Calculated properties

DD-r2SCANH predicts that Sn_{Mg} in cubic Mg3N2 (#206) (substituted fraction x = 1/24) has a calculated maximum bandgap in the neighbourhood of the Fermi energy of 1.549 eV and a calculated ε(lowest unoccupied) − ε(highest occupied) of 1.433 eV. Experimentally, undoped Mg3N2 (Ia-3) has a band gap of 2.8 eV.